Calculated properties

compound & space group & system & method & remark & result & experimental value \\
\hline
SbAs3Te6 & P21/m & Pb substituting for Sb, 1 in 4 & DFT-LDA & - & computed largest spacing between adjacent energy levels near the Fermi level 0.408 eV; computed HOMO-LUMO gap 0.000 eV & - \\
Cd$_2$MgSeTe$_2$ & P3m1 & - & DFT-LDA & - & computed largest spacing between adjacent energy levels near the Fermi level 0.369 eV; computed HOMO-LUMO gap 0.369 eV & - \\
ZnMn2SnO6 & R3 & neutral Mn-on-Sn antisite, 40-atom cell & HSE06 hybrid DFT & doubtful & computed largest spacing between adjacent energy levels near the Fermi level 1.318 eV & - \\
Zn$_3$S$_2$Se & P6$_3$mc & - & HSE06 hybrid DFT & - & computed largest spacing between adjacent energy levels near the Fermi level 2.772 eV; computed HOMO-LUMO gap 2.772 eV & - \\
Y$_3$LaO$_6$ & R3 & neutral vacancy on the lanthanum sublattice, simulation box of 70 atoms & HISS & - & computed largest spacing between adjacent energy levels near the Fermi level 3.455 eV; computed HOMO-LUMO gap 2.891 eV; total spin moment m$_s$ of the cell 3 μ_B; largest on-site spin moment 0.804 μ_B & - \\
Al$_2$MgSe$_4$ & I$\bar{4}$ & selenium-site antimony, 1/20 substitution & HSE06 hybrid DFT & doubtful & computed largest spacing between adjacent energy levels near the Fermi level 1.497 eV & - \\
IrSc$_6$O$_{12}$ & R$\bar{3}$ & neutral antisite iridium on the scandium sublattice, simulation box of 38 atoms & r2SCAN meta-GGA & - & computed largest spacing between adjacent energy levels near the Fermi level 1.260 eV; computed HOMO-LUMO gap 0.223 eV & - \\
AlGa$_2$In$_3$Sb$_6$ & P2 & - & HISS & - & computed largest spacing between adjacent energy levels near the Fermi level 0.873 eV; computed HOMO-LUMO gap 0.873 eV & - \\
Ga4Al2P3As3 & Pm & Sn substituting for Al (next to 2 As and 2 P), 1 in 4 & HSE06 hybrid DFT & - & computed largest spacing between adjacent energy levels near the Fermi level 1.252 eV; computed HOMO-LUMO gap 0.000 eV & - \\
MoCs$_2$OBr$_5$ & I4mm & oxygen-site fluorine, 1/4 substitution & SCAN0 & doubtful: the run may have ended in a false, metastable or unconverged electronic or spin state & computed largest spacing between adjacent energy levels near the Fermi level 2.535 eV; computed HOMO-LUMO gap 2.535 eV; largest on-site spin moment 1.768 μ_B & - \\
GaZn$_2$NO$_2$ & Cmc2$_1$ & gallium-site lead, 1/6 substitution & HSE06 hybrid DFT & doubtful: the moment doesn't fit the electron count, so bands are partly filled on this k-mesh & computed largest spacing between adjacent energy levels near the Fermi level 1.186 eV; computed HOMO-LUMO gap 0.000 eV; total spin moment m$_s$ of the cell 0.750 μ_B; largest on-site spin moment 0.149 μ_B & - \\
SnMgK$_2$Te$_4$ & I$\bar{4}$2m & - & mBJ & - & computed largest spacing between adjacent energy levels near the Fermi level 1.478 eV; computed HOMO-LUMO gap 1.478 eV & - \\
beta-V2O5 & P21/m & Gd substituting for V (9-fold site), 1 in 8 & DD-RSH-CAM & - & computed largest spacing between adjacent energy levels near the Fermi level 3.359 eV; computed HOMO-LUMO gap 3.359 eV; total spin moment m$_s$ of the cell 7 μ_B; largest on-site spin moment 6.983 μ_B & undoped V2O5 (Pmmn): optical gap 2.31 eV (powder, diffuse reflectance) \\
RhAgF$_4$ & P2$_1$/c & neutral fluorine self-interstitial, simulation box of 24 atoms & r2SCAN+D3(BJ)-ATM & - & computed largest spacing between adjacent energy levels near the Fermi level 0.850 eV; computed HOMO-LUMO gap 0.000 eV & - \\
B-Nb$_2$O$_5$ & C2/c & niobium-site vanadium, 1/8 substitution & HSE06 hybrid DFT & - & computed largest spacing between adjacent energy levels near the Fermi level 3.808 eV; computed HOMO-LUMO gap 3.808 eV & undoped Nb2O5 (amorphous): band gap 3.4 eV \\
SnPbO$_3$ & R$\bar{3}$c & tin-site silicon, 1/6 substitution & HSE06 hybrid DFT & - & computed largest spacing between adjacent energy levels near the Fermi level 2.846 eV; computed HOMO-LUMO gap 2.846 eV & undoped SnPbO3 (Fd-3m): band gap 2.8 eV (powder, UV-vis diffuse reflectance) \\